Calculated properties

CaAgZn2 (Fm-3m) by MACE-MPA-0 (machine-learned potential) -> bulk modulus 43 GPa
orthorhombic Hf$_2$SnBaO$_6$ (Pmm2) by DFT (PBEsol) -> Debye temperature from elastic constants 410.1 K
Mg4HfSiO8 (C2/m), -2% uniaxial strain along [010] by PET-OMAD-S (machine-learned potential) -> strain energy 2.208 meV atom⁻¹, tension-positive uniaxial stress -3.368 GPa
hexagonal Mo$_3$WN$_4$ (P$\bar{6}$m2) by MS2 -> calculated E$_g$ 0.00 eV
monoclinic PtIrTi$_2$Si$_4$ (Pm), +1.5% biaxial strain in the (100) plane by SCAN -> calculated E$_g$ 0.00 eV
cubic Mg$_2$Hf (Fd$\bar{3}$m) by MACE-MPA-0 (machine-learned potential) -> ΔE$_f$ 0.22 eV per atom
rhombohedral In$_3$ScO$_6$ (R3) by SevenNet-0 (machine-learned potential) -> mean atomic volume 13.0 A^3/atom
orthorhombic WMoO$_6$ (Amm2), +1.6% biaxial strain in the (001) plane, other dimensions held by DFT (PBE) -> calculated E$_g$ 1.30 eV
trigonal Sn$_3$Si$_3$C$_4$Ge$_2$ (P3m1), at 20 GPa by rSCAN -> calculated E$_g$ 0.00 eV
tetragonal NiNaKF$_4$ (I4mm) by PBE0 -> calculated E$_g$ 7.13 eV
CoFePdNi5 (P4/mmm) by AM05 -> electronic density of states near the Fermi level (within about 0.2 eV) 1.331 states/eV per atom, spin polarisation in the vicinity of the Fermi level -77.83 %, largest on-site spin moment 2.925 μ_B
In$_4$Te$_2$SeS, 2D sheet, +1.5% uniaxial strain along a shortest lattice vector, other dimensions held by DFT (LDA) (remark: doubtful) -> E$_{vac}$ − E$_{CBM}$ 4.72 eV
TiW (Cmmm) by DFT (PBE) -> density of states at the Fermi level 1.492 states/eV per atom, average band velocity magnitude at E$_F$ 3.908 10⁵ m/s
rock-salt CsF (Fm-3m), +1.5% biaxial strain in the (001) plane by GW (G0W0 from PBEsol) -> calculated minimum direct energy gap 8.558 eV
hexagonal SiGe (P6$_3$/mmc) by SevenNet-l3i5 (machine-learned potential) -> ΔE$_f$ 0.39 eV per atom
Tl2Na2OBr2 (I4/mmm) by HSE06@PBE -> calculated E$_g$ 1.46 eV
FeB-type hafnium monosilicide (Pnma), +1% uniaxial strain along [100] by DFT (r2SCAN) -> calculated E$_g$ 0.00 eV
3R-copper indium oxide, +1.5% biaxial strain in the (11-20) plane by DFT (PBEsol) -> mean atomic volume 13.8 A^3/atom; vs measured: unstrained CuInO2 (R-3m): volume = 13.60 Å³/atom (diffraction)
rhombohedral AlInSc$_3$N$_5$ (R3m), +3% biaxial strain in the (0001) plane by DFT (PBEsol) -> CBM effective mass 0.40 m₀
MoWSe$_4$, 2D sheet, +1% biaxial strain in its plane by DFT (PBEsol) -> E$_{vac}$ − E$_{CBM}$ 3.81 eV
SnCdBi4Te8, sheet by DFT (PBEsol) (remark: doubtful: the gap is so narrow that the bands may be inverted) -> CBM effective mass 0.11 m₀
rhombohedral MoTaN$_2$ (R$\bar{3}$m) by SevenNet-0 (machine-learned potential) (remark: doubtful: it relaxed to a cell whose proportions differ from the given one's by over 8%) -> ΔE$_f$ -0.61 eV per atom
hexagonal ReTiTe$_4$ (P$\bar{6}$m2) by DFT (LDA) -> electronic density of states near the Fermi level (within about 0.2 eV) 0.739 states/eV per atom
monoclinic Ge$_3$Si$_3$N$_8$ (Pm), -0.75% uniaxial strain along [100] by HSE06@PBE -> calculated E$_g$ 4.86 eV
CoNi4Si10 (C2/m), +1% biaxial strain in the (001) plane by DFT (PBEsol) -> cell parameter a 12.72 angstrom, b-axis lattice constant 3.840 angstrom, lattice constant c 9.267 angstrom, density 4.905 g/cm³, mean distance to the closest neighbouring atom 2.315 angstrom, shortest bond length from Ni to its first coordination sphere 2.319 angstrom
orthorhombic VTaO$_4$ (Cmmm) by DFT (PBEsol) -> electronic density of states near the Fermi level (within about 0.2 eV) 0.547 states/eV per atom, spin polarisation in the vicinity of the Fermi level 88.81 %, largest on-site spin moment 1.361 μ_B
trigonal MgGeN$_2$ (magnesium germanium nitride) (P3m1), -1.5% uniaxial strain along [0001] by DFT (r2SCAN) -> average strain perpendicular to the loading direction 0.297 %
tetragonal ScMgSe$_2$I (I$\bar{4}$m2), at 6 GPa by optB86b-vdW (remark: without LO-TO splitting) -> highest phonon wavenumber at q = 0 (without LO–TO splitting) 342 cm-1
L21 AlFe$_2$Mn by DFT (PBEsol) (remark: not the ground state; doubtful) -> electronic density of states near the Fermi level (within about 0.2 eV) 0.447 states/eV per atom, spin polarisation in the vicinity of the Fermi level 82.09 %
orthorhombic Al$_3$CuNiCo (Cmcm) by DFT (r2SCAN) -> mean atomic volume 12.2 A^3/atom
tetragonal Zn$_2$BTaAs$_4$ (I$\bar{4}$) by PET-MAD-S 1.6 (machine-learned potential) -> elastic constant C$_{44}$ 36.94 GPa
4H-silicon carbide, +2.25% biaxial strain in the (0001) plane by PET-OMat-S (machine-learned potential) (remark: without LO-TO splitting) -> highest phonon wavenumber at q = 0 (without LO–TO splitting) 874 cm-1; vs measured: unstrained SiC (3C (zinc blende), F-43m): highest zone-centre phonon = 797.5 cm⁻¹ (292 K, FTIR reflectance)